r²SCAN run on iridium, -3% biaxial strain parallel to (001) finished: room-temperature resistivity = 4.2 μΩ·cm; vs measured: unstrained Ir (ccp, Fm-3m): resistivity 4.71 μΩ cm (273 K)
PBE run on Ti2AlC MAX phase [P63/mmc], +2% biaxial strain in the (0001) plane, other dimensions held finished: N(E) within ~0.2 eV of EF = 0.332 states/eV per atom
LDA run on ScAg2Ga [Fm-3m] finished: lowest optical phonon frequency at Γ (imaginary shown as negative) = 104.7 cm^-1
PBEsol run on wurtzite beryllium sulfide finished: electron effective mass m* = 0.41 m₀
revPBE run on IrSn [P6_3/mmc], at the lattice parameters of AuSn finished: magnetic moment = 0.00 μ_B/atom
PBEsol run on Pt3Ir [P-6m2] finished: basal-plane ρλ = 4.358 10⁻¹⁶ Ω m², ρλ along the c-axis = 6.447 10⁻¹⁶ Ω m²
LDA run on BaAu2 [P6/mmm], (10-10) biaxial strain, ε∥ = +1%, ε⊥ = 0 finished: N(E) within ~0.2 eV of EF = 0.334 states/eV per atom, mean Fermi velocity ⟨vF⟩ = 6.114 10⁵ m/s
PBEsol run on rock-salt sodium bromide [Fm-3m] finished: bulk modulus = 22 GPa; vs measured: bulk modulus 20.7 GPa (adiabatic)
PBE run on MoRu3 [P-6m2] finished: N(E) within ~0.2 eV of EF = 0.998 states/eV per atom, mean Fermi velocity ⟨vF⟩ = 4.509 10⁵ m/s
GW (G₀W₀@PBE) run on vacancy-ordered double perovskite Rb2SnCl6 [Fm-3m], at 1 GPa finished: calculated VBM–CBM gap = 4.91 eV; vs measured: Rb2SnCl6 (Fm-3m) at ambient pressure: optical gap 4.42 eV (powder, diffuse reflectance)
PBEsol run on LaAgSb2 [P4/nmm] finished: elastic modulus C44 = 39.32 GPa, Hill-averaged Poisson ratio = 0.284, aggregate compressional wave velocity VP = 3.848 km s⁻¹, polycrystalline transverse sound velocity = 2.114 km s⁻¹, Debye temperature derived from elastic moduli = 238.4 K; vs measured: Debye temperature 260 K (layered tetragonal Sb-square-net structure, single crystal, calorimetric, relaxation calorimetry)
PBE run on rock-salt CaSe [Fm-3m], +1% biaxial strain in the (001) plane finished: strain energy = 1.585 meV per atom, mean in-plane stress (negative in compression) = 1.103 GPa
PBEsol run on TiNbCN [R3m] finished: basal-plane ρλ = 7.181 10⁻¹⁶ Ω m², ρλ along the c-axis = 12.50 10⁻¹⁶ Ω m²
PBEsol run on Hf2N2S [P-3m1], at 12 GPa finished: lattice parameter along the a axis = 3.495 angstrom, lattice constant c = 6.185 angstrom, density ρ = 10.59 g cm⁻³, average distance from each atom to its closest neighbor = 2.194 angstrom, minimum distance from S to its nearest neighbors = 2.708 angstrom, maximum first-shell bond length around sulfur = 3.022 angstrom
PBEsol run on alpha-MgH2 [P42/mnm], +1% uniaxial strain along [110] finished: lattice parameter along the a axis = 4.496 angstrom, lattice constant c = 3.000 angstrom, density ρ = 1.442 g cm⁻³, average distance from each atom to its closest neighbor = 1.935 angstrom, minimum distance from Mg to its nearest neighbors = 1.927 angstrom, maximum first-shell bond length around magnesium = 1.953 angstrom; vs measured: unstrained MgH2 (P42/mnm): density 1.45 g/cm³; unstrained MgH2 (rutile, P42/mnm): a = 4.517, c = 3.021 Å (298 K)
PET-OMAD-S (machine-learned potential) run on SrMoS4 [I4_1/a] finished: bulk modulus = 37 GPa
Stillinger-Weber (force field) run on cadmium telluride, +0.5% biaxial strain parallel to (001) finished: strain energy = 0.248 meV per atom, mean in-plane stress (negative in compression) = 0.230 GPa
r²SCAN run on Rb2PbCl6 [Fm-3m] finished: volume = 30.1 Å³ per atom; vs measured: volume 29.46 Å³/atom (diffraction)
rVV10 run on γ-CuTi-type ZrAg, uniaxial strain ∥ [110]: +1.2% finished: N(E) within ~0.2 eV of EF = 0.594 states/eV per atom, mean Fermi velocity ⟨vF⟩ = 4.498 10⁵ m/s, strain energy = 1.191 meV per atom, tension-positive uniaxial stress = 1.492 GPa
rigid-ion Morse (force field) run on CaZn2O3 [I4/mmm] finished: arithmetic mean of the Voigt and Reuss shear moduli = 48.70 GPa, aggregate Young's modulus Y (VRH) = 130.9 GPa, elastic modulus C11 = 234.6 GPa, elastic modulus C12 = 94.30 GPa, elastic modulus C13 = 80.91 GPa, elastic modulus C33 = 278.2 GPa
WC run on AgCd [Pm-3m], 6 GPa finished: calculated VBM–CBM gap = 0.00 eV; vs measured: AgCd (Pm-3m) at ambient pressure: band gap 0 eV (metallic, no gap)
PET-OMAD-S+D3(BJ) (machine-learned potential) run on gallium arsenide, uniaxial strain ∥ [001]: +1.5% finished: κl,avg (300 K) = 33.98 W/(m·K), κ_lat ⊥ c at room temperature = 33.60 W/(m·K), c-axis lattice thermal conductivity at room temperature = 34.74 W/(m·K), orientation-averaged phonon thermal conductivity at room temperature for isotopically pure material = 34.63 W/(m·K); vs measured: unstrained GaAs (F-43m): thermal conductivity 46 W/(m K) (typical value), thermal conductivity 0.46 W/(cm K) (300 K); unstrained GaAs (zincblende, F-43m): thermal conductivity 0.45 W/(cm K)
MACE-MPA-0 (machine-learned potential) run on AlZrCSi [P4/mmm] finished: lowest optical phonon frequency at Γ (imaginary shown as negative) = -277.4 cm^-1
HSE06 run on rhodium disulfide [Pa-3] finished: calculated VBM–CBM gap = 0.00 eV
LDA run on NaHg2 [Fd-3m] finished: lowest optical phonon frequency at Γ (imaginary shown as negative) = 28.57 cm^-1
PET-OMAD-S (machine-learned potential) run on PtPb [P6_3/mmc] finished: elastic modulus C44 = 33.10 GPa, Hill-averaged Poisson ratio = 0.396, aggregate compressional wave velocity VP = 2.891 km s⁻¹, polycrystalline transverse sound velocity = 1.201 km s⁻¹, Debye temperature derived from elastic moduli = 144.4 K
MACE-MPA-0 (machine-learned potential) run on cesium peroxide [P6_3/mmc] finished: volume = 28.1 Å³ per atom; vs measured: CsO (Immm): volume 26.11 Å³/atom (diffraction)
HSE06@PBE run on rhombohedral LaAlO3 [R-3c], at 1.5 GPa finished: calculated direct gap Eg,dir = 5.955 eV; vs measured: LaAlO3 (perovskite, R-3c) at ambient pressure: band gap 5.6 eV
r²SCAN run on TiNbMoAl [F-43m] finished: lowest optical phonon frequency at Γ (imaginary shown as negative) = 181.3 cm^-1
PET-OMat-S (machine-learned potential) run on RhPtCuAl3 [P4mm] (remark: without LO-TO splitting) finished: highest phonon wavenumber at q = 0 (without LO–TO splitting) = 334 cm^-1
PBEsol run on HfMoN [P3m1] finished: N(E) within ~0.2 eV of EF = 0.304 states/eV per atom, mean Fermi velocity ⟨vF⟩ = 5.825 10⁵ m/s, arithmetic mean of the Voigt and Reuss shear moduli = 127.6 GPa, aggregate Young's modulus Y (VRH) = 325.1 GPa, elastic modulus C11 = 442.2 GPa, elastic modulus C12 = 114.1 GPa
PBEsol run on hcp lutetium, +3% biaxial strain parallel to (0001) finished: basal-plane ρλ = 14.45 10⁻¹⁶ Ω m², ρλ along the c-axis = 6.020 10⁻¹⁶ Ω m², strain energy = 16.74 meV per atom, mean in-plane stress (negative in compression) = 3.192 GPa